First-principles data

tetragonal ordered Ba$_{0.5}$Sr$_{0.5}$F$_{2}$ (space group P4/nmm), biaxial ε$_{∥}$ = +0.5%, (001) plane | PBEsol | lowest zone-centre optic mode frequency (negative when imaginary) 63.65 1/cm | average high-frequency dielectric constant 2.352 | orientationally averaged refractive index in the long-wavelength limit 1.534 | n$_{e}$ − n$_{o}$ -0.001
tetragonal TlS (space group I4/mcm), at 8 GPa | PBE | calculated E$_{gap}$ 0.00 eV; vs observed: TlS (I4/mcm) at ambient pressure: band gap = 0.9 eV
cubic NiTiSi (space group F$\bar{4}$3m) | PBE | CBM effective mass 0.90 m_0
monoclinic MnCdTe$_{2}$ (space group Cm), biaxial ε$_{∥}$ = -1.5%, (001) plane | PBEsol | longest Cd bond length in the first coordination shell 2.804 Å | out-of-plane strain ε$_{⊥}$ for the (001) orientation 1.456 %
La2FeAl3 (space group R-3m) | LDA (remark: doubtful: it includes the strain energy of another functional's geometry) | ΔH$_{f}$ -0.28 eV per atom
WTe2, sheet | PBEsol | CBM depth below vacuum 3.54 eV
B2NP (space group R3m) | PBEsol (remark: without LO-TO splitting) | top zone-centre optical mode 987 1/cm
paraelectric LiNbO3 (space group R-3c), -3% biaxial strain in the (0001) plane | PET-OMat-S (machine-learned potential) | volume per atom 10.7 Å³/atom; vs observed: unstrained LiNbO3 (R-3c): volume = 10.29 Å³/atom (diffraction)
double perovskite barium lutetium tantalate | HSE06 | calculated E$_{gap}$ 5.00 eV
orthorhombic GaMnF$_{5}$ (space group Cmcm) | r2SCAN | magnetization M 0.00 μ_B/atom
TiVO4 (space group Pmn21) | LDA (remark: doubtful: it includes the strain energy of another functional's geometry) | energy per atom referenced to the Cm structure 19.93 meV per atom
stannic sulfide (SnS$_{2}$), 2D slab, uniaxially strained by +4% along a shortest lattice vector | PBEsol (remark: without LO-TO splitting) | top zone-centre optical mode 348 1/cm
Heusler Co$_{2}$MoSi (space group Fm$\bar{3}$m) | vdW-DF-cx (remark: doubtful) | volume per atom 11.8 Å³/atom
rhombohedral dibismuth tritelluride (Bi$_{2}$Te$_{3}$) (space group R$\bar{3}$m) | GFN1-xTB (tight binding) | polycrystalline shear modulus in the Voigt-Reuss-Hill approximation 20.55 GPa | Young's modulus E in the Hill approximation 55.97 GPa | elastic modulus C$_{11}$ 96.34 GPa | elastic modulus C$_{12}$ 39.20 GPa | elastic modulus C$_{13}$ 63.46 GPa | elastic modulus C$_{33}$ 87.14 GPa; vs observed: shear modulus = 18 GPa (polycrystal, 300 K, resonant ultrasound), Young's modulus = 32 GPa, C11 = 68.47 GPa (single crystal, 300 K), C12 = 21.77 GPa (single crystal, 300 K), C13 = 27.04 GPa (single crystal, 300 K, sound velocity), C33 = 47.68 GPa (single crystal, 300 K)
Bi2FeAlO6 (space group R3, #146), under uniaxial strain of +3% in the [0001] direction | PW91 | largest single-site spin moment (m$_{max}$) 3.879 Bohr magnetons
Gd2VB2 (space group Pnma) | PBE+U | calculated gap between occupied and unoccupied bands at the sampled k-points (may overestimate the band gap, reported as 0 below 0.1 eV) 0.00 eV